Calculated properties

Within PBEsol, ScLa2AlO6 (space group R3) is found to have a ΔH_f of -3.29 eV atom⁻¹.
Within GFN1-xTB (tight binding), diamond cubic Si is found to have a mean atomic volume of 22.0 Å^3/atom. As measured, it has a volume of 20.02 Å³/atom (298 K, diffraction).
Within PBEsol, WMoCu5Ir (space group No. 38) is found to have a mean atomic volume of 12.9 Å^3/atom.
LiCdVO4 (space group P4322) was studied in PBE+U, where its net magnetic moment μ equals 0.00 μB per atom.
SbTe4 (space group No. 124) ((001) in-plane biaxial strain of -2.25%) was studied in r2SCAN (remark: doubtful), where its electronic DOS in a window of about ±0.2 eV centered on the Fermi energy equals 0.275 states/eV per atom.
Within HSE06@PBE, CsCdBr3 (space group P63/mmc) (+3.6% shear strain between [11-20] and [1-100]) is found to have a calculated smallest direct gap of 3.955 eV. When unstrained CsCdBr3 (P63/mmc) is measured, the optical gap is 4.1 eV (experimental value quoted from earlier work).
Within r2SCAN, GaAlP2 (space group P-4m2) is found to have a mean atomic volume of 20.4 Å^3/atom.
Within EAM (force field), Mg3Ag13 (space group No. 99) ((001) biaxial strain, ε_∥ = -3%, ε_⊥ = 0) is found to have a strain-induced change in total energy of 20.90 meV per atom and an average in-plane stress (σ_xx + σ_yy)/2 (tensile > 0) of -6.892 GPa.
Within optB88-vdW, rutile-type RuO2 ([001] axis strained uniaxially by -0.5%) is found to have a lowest optical phonon frequency at Γ (imaginary shown as negative) of 160.9 cm⁻¹.
fluorite MgF2 was studied in AM05, where its calculated energy band gap equals 6.25 eV. When MgF2 (P42/mnm) is measured, the band gap is 12.4 eV (reflectance).
Within LDA, cinnabar CdTe (space group P3121) is found to have a mean atomic volume of 28.9 Å^3/atom. When CdTe (F-43m) is measured, the volume is 34.01 Å³/atom (diffraction).
Within mBJ, YTaO4 (space group No. 4) (remark: doubtful) is found to have a hole conductivity effective mass (directional harmonic mean) of 2.086 mₑ.
matlockite-type BaFBr (space group No. 129) ([110] axis strained uniaxially by +2.4%) was studied in PET-OMat-S (machine-learned potential), where its strain-induced change in total energy equals 1.932 meV per atom and its uniaxial tensile stress (negative in compression) equals 0.970 GPa.
Hf2ZrCr2N5 (space group R3m) was studied in PBEsol, where its electronic DOS in a window of about ±0.2 eV centered on the Fermi energy equals 0.316 states/eV per atom, its spin polarisation near the Fermi level equals -9.06 % and its maximum spin magnetic moment on a single atom equals 2.387 Bohr magnetons.
Fe3Co8Pd (space group P2/m) (-1% biaxial strain in the (010) plane) was studied in PET-OMat-S (machine-learned potential), where its strain-induced change in total energy equals 1.164 meV per atom and its average in-plane stress (σ_xx + σ_yy)/2 (tensile > 0) equals -1.734 GPa.
Dy2Co3Zn3Ge3 (space group No. 189) was studied in PBE, where its mean atomic volume equals 16.2 Å^3/atom.